DFT results

r2SCAN run on CaAuZnAl2 (Imm2) finished: mean atomic volume = 20 Å3/atom
r2SCAN run on RuMo2Se4 (P-1) finished: mean atomic volume = 22 Å3/atom
r2SCAN+rVV10 run on Rb2Ag2PaTe4 (C2/m) finished: mean atomic volume = 33 Å3/atom
r2SCAN run on EuAl (Pmmn) finished: mean atomic volume = 27 Å3/atom
r2SCAN run on Pd8Cu2Ge (C2/m) finished: mean atomic volume = 14 Å3/atom
r2SCAN run on Ca5Mg2Ni2 (Cmce) finished: mean atomic volume = 28 Å3/atom
r2SCAN run on V2GeN (R-3m) finished: mean atomic volume = 12 Å3/atom
r2SCAN+rVV10 run on KYCuS3 (P21/m) finished: mean atomic volume = 24 Å3/atom
r2SCAN run on Mg2Cu3Ga4 (Fmmm) finished: mean atomic volume = 15 Å3/atom
r2SCAN run on EuMgNiH4 (P213) finished: mean atomic volume = 11 Å3/atom [lab value: volume 11.47 Å³/atom (diffraction)]
r2SCAN+U run on Tl2InPuCl6 (P21/c) finished: mean atomic volume = 33 Å3/atom
r2SCAN+U run on K2BiCu3F12 (C2/m) finished: mean atomic volume = 14 Å3/atom
r2SCAN run on La2Ni16Al (R3m) finished: mean atomic volume = 13 Å3/atom
r2SCAN+rVV10 run on C15H9NO6 (P21/m) finished: mean atomic volume = 10 Å3/atom
r2SCAN run on Ta2MoB2 (P4/mbm) finished: mean atomic volume = 12 Å3/atom
r2SCAN run on Mg2Rh5ZnAs2 (P4/mbm) finished: mean atomic volume = 15 Å3/atom